Computed values

Cs3Rb2CuBiSb (space group R3m, rhombohedral), P = 2 GPa by HSE06 → calculated min. direct gap 2.047 eV, hole effective mass (harmonic mean over directions) 1.006 m_e
Mn3Pt (space group P63/mmc) by HSE06 → calculated band-gap energy 0.00 eV [observed: Mn3Pt (cubic L1_2, Pm-3m): band gap = 0 eV (metallic, no gap)]
ordered Zr1.5Ti1.5Ir (space group R32, rhombohedral) by LDA → density of states within about 0.2 eV of the Fermi energy 1.249 states/eV per atom
BiCo2F9 (space group P321, trigonal) by PET-OMat-S (machine-learned potential) → lowest optical-branch frequency at the BZ center (negative for an imaginary mode) 71.97 1/cm
β-WO3 (space group Pbcn, orthorhombic), +3.6% [001] uniaxial strain by PBEsol (remark: doubtful) → CBM effective mass 0.36 m_e [observed: unstrained WO3 (P21/c): electron mass = 0.9 m_e (298 K, approximate value)]
MgCd3Zn2S6 (space group P3m1, trigonal), using the MgCd3Zn2Se6 cell parameters by TASK → hole effective mass (harmonic mean over directions) 0.675 m_e
ZrNbGe2 (space group P-6m2, hexagonal), P = 5 GPa by HSE12 → density of states within about 0.2 eV of the Fermi energy 0.356 states/eV per atom, avg. Fermi velocity vF 7.423 10⁵ m/s
ZnAl2HfN4 (space group Pm, monoclinic) by HSE06@PBE → calculated band-gap energy 3.77 eV